Simulation summary

Task: estimate the r2SCAN result for Ag₄Cd₂Al₃(001) surface in Amm2.
Answer: surface energy γ 0.7 J/m^2

Task: estimate the r2SCAN result for a dilute O solute in Sc2Ti2N3 in R-3m.
Answer: N-site substitutional solution enthalpy of O -6.86 eV, enthalpy of solution of O substituting for N at the solubility limit 0.15 eV and ΔV per O-for-N substitution -1.8 Å3

Q: What does r2SCAN give for Hf₃Co₂CuInSb₂ in P3m1?
A: The atomic volume is 19 Å³/atom.

Task: estimate the RPBE result for Na₂MgGeO₄(100) surface in I4̄.
Answer: RPBE adsorption energy of H 0.25 eV

Task: estimate the r2SCAN result for Na₂ScSbSe₄ in R3̄m.
Answer: high-frequency dielectric constant ε∞ (r2SCAN) 8.54

Q: What does r²SCAN with independent particles and HSE06's gap, at long wavelengths give for antifluorite lithium oxide (gap: HSE06, wavelength: 355, thickness: 500)?
A: The n(0) (IPA) is 1.61 and the IPA birefringence Δn(0) in the static limit is 0.000.
When it is measured, the refractive index is 1.644 (at 589 nm, handbook value).

Q: What does r²SCAN+rVV10 give for GaTi₄Ge₂SbO₁₆ in Pmma?
A: The ρ is 5.29 g/cm3, the energy above the lowest-energy combination of other phases is 60 meV atom⁻¹ and the cohesive energy per atom is 5.87 eV per atom.

Q: What does r2SCAN give for Chevrel-phase MgMo3Se4 in P-1?
A: The atomic volume is 20 Å³/atom.

Q: What does r²SCAN+U, scaled to measurement give for CaLaScHfO₆ in Pc?
A: The Mn²⁺ emission energy (r2SCAN+U) is 2.20 eV.

Task: estimate the r2SCAN result for Ac₃Cu₄Si₄ in Pmmn.
Answer: shear elastic modulus 41 GPa and modulus of elasticity 102 GPa

Q: What does r²SCAN+D4 give for Sb4As2Te3 in P-3m1?
A: The shear elastic modulus is 23 GPa and the modulus of elasticity is 57 GPa.

Q: What does LDA give for LaPt₄Hg in F4̄3m?
A: The shear elastic modulus is 72 GPa and the modulus of elasticity is 192 GPa.

Q: What does r²SCAN+rVV10 give for pure-silica chabazite (SiO₂) in R3̄m?
A: The ρ is 1.52 g/cm3, the energy above the lowest-energy combination of other phases is 50 meV atom⁻¹ and the cohesive energy per atom is 6.51 eV per atom.
In experiments on SiO2 (amorphous, fused quartz), the density is 2200 kg/m³, or 2.2 g/cm³ (298 K). In experiments on SiO2 (α-quartz, P3121), the cohesive energy is 6.3861 eV per atom (0 K).

Q: What does r²SCAN+U+rVV10 give for vanadium dioxyfluoride(101̄) surface in C2/c?
A: The surface energy γ is 0.3 J/m^2.

Task: estimate the r2SCAN result for MnWN2 in P63/mmc.
Answer: ρ 10.98 g/cm3 and cohesive energy per atom 5.82 eV per atom

Task: estimate the r2SCAN result for CsNaSr₆Nb₁₆O₃₂ in Pm.
Answer: net spin moment 0.0 Bohr magnetons per atom